First-principles data

PBEsol run on Cs3RbSe2 (space group Fmmm) finished: formation energy = -1.08 eV/atom
sX-LDA run on orthorhombic HfZrMoTiO8 (space group P222, no. 16), uniaxial strain ∥ [010]: +1.6% finished: calculated band gap = 2.14 eV
PET-OMAD-S (machine-learned potential) run on TiMo (space group C2/m) finished: formation energy = -0.14 eV/atom
PET-OMat-S (machine-learned potential) run on tetragonal UFeAs2 (space group P4/nmm, no. 129), uniaxial strain ∥ [100]: +1% finished: energy relative to the unstrained cell = 0.764 meV/atom, uniaxial stress, positive in tension = 1.408 GPa
r2SCAN+D3(BJ) run on alpha-oxygen (O), initial space group C2/m finished: calculated band gap = 2.37 eV
r2SCAN run on rhombohedral MgZn4SeTe4 (space group R3m, no. 160) finished: calculated smallest direct gap = 1.175 eV
PBEsol run on rhombohedral SrPdF6 (space group R-3, no. 148) finished: formation energy = -2.34 eV/atom
PBEsol run on tetragonal BaCu2P2 (space group P4/nmm, no. 129) finished: formation energy = -0.57 eV/atom
vdW-DF-C09 run on CsYHgSe3 (space group Cmcm) finished: hole mass (harmonic mean over directions) = 0.439 m_e
PET-OMAD-S (machine-learned potential) run on trigonal Hf3ZrBi2As2 (space group P3m1, no. 156) finished: elastic constant C44 = 98.10 GPa, Poisson's ratio (Hill average) = 0.284, longitudinal speed of sound in a polycrystal = 4.012 km/s, transverse speed of sound in a polycrystal = 2.203 km/s, elastic Debye temperature = 260.8 K
rev-vdW-DF2 run on tetragonal ordered Zr0.2Ti0.8N (space group I4/mmm, no. 139) finished: density of states within about 0.2 eV of the Fermi level = 0.424 states/eV per atom
r2SCAN+D3(BJ) run on monoclinic Y4H11F (space group Cm, no. 8) finished: mean electron effective mass = 0.60 m_e
r2SCAN50 run on trigonal Na2PbMnP2O8 (space group P-3m1, no. 164) finished: calculated band gap = 8.90 eV
SevenNet-l3i5 (machine-learned potential) run on Mg2Hg4SSe5 (space group P3m1) finished: volume = 29.0 Å³/atom
vdW-DF-C09 run on double perovskite LiLa2NbO6 finished: calculated band gap = 3.49 eV
r2SCAN run on cubic Ru2FeAl (space group Fm-3m, no. 225), +0.8% (110) biaxial strain (remark: not the ground state) finished: volume = 13.2 Å³/atom
LDA (VWN) run on Ru3Ga (space group Fm-3m) finished: density of states within about 0.2 eV of the Fermi level = 1.161 states/eV per atom, mean Fermi velocity = 2.003 10⁵ m/s, spin polarisation near the Fermi level = -0.32 %, largest spin moment on one atom = 0.634 μB
BEEF-vdW run on tetragonal Ga2AlP2As (space group I4/mmm, no. 139) finished: density of states within about 0.2 eV of the Fermi level = 0.517 states/eV per atom
r2SCAN run on orthorhombic MgCoPI (space group Pmm2, no. 25) finished: density = 3.884 g/cm³, mean distance to the nearest neighbour = 2.431 Å, lattice constant a = 3.844 Å, lattice constant b = 4.292 Å, lattice constant c = 6.249 Å, mean distance from the Co site to its 2 nearest neighbours = 2.253 Å
LDA (VWN) run on orthorhombic TiIr2 (space group Cmcm, no. 63) finished: density of states within about 0.2 eV of the Fermi level = 1.002 states/eV per atom
PET-MAD-S 1.6 (machine-learned potential) run on orthorhombic Hg3MgS2Se2 (space group Cmm2, no. 35) finished: formation energy = -0.56 eV/atom
PBEsol run on cubic MnTe (space group F-43m, no. 216) (remark: not the ground state) finished: elastic constant C12 = 28.11 GPa, elastic constant C44 = 13.77 GPa, largest spin moment on one atom = 4.150 μB, Poisson's ratio (Hill average) = 0.358, longitudinal speed of sound in a polycrystal = 3.027 km/s, transverse speed of sound in a polycrystal = 1.422 km/s; vs expt.: MnTe (F-43m): C12 31 GPa (film, Brillouin light scattering), C44 14.7 GPa (film, Brillouin light scattering); MnTe (NiAs type, P63/mmc): ordered moment 5 μB (for Mn); MnTe (hexagonal, P63/mmc): longitudinal speed of sound 3.42 km/s (82 K, in 40 kOe magnetic field), transverse speed of sound 1.83 km/s (81 K, in 40 kOe magnetic field)
HSE06 run on tetragonal Ba2AgLiTe2F2 (space group P-4m2, no. 115), shear strain of +4.5% between the [001] and [100] directions finished: calculated smallest direct gap = 2.920 eV, energy relative to the unstrained cell = 4.212 meV/atom, shear stress = 1.197 GPa
HSE06 run on wurtzite-derived Mg2PN3, uniaxial strain ∥ [010]: -2.4% finished: calculated smallest direct gap = 5.872 eV, energy relative to the unstrained cell = 4.392 meV/atom, uniaxial stress, positive in tension = -5.340 GPa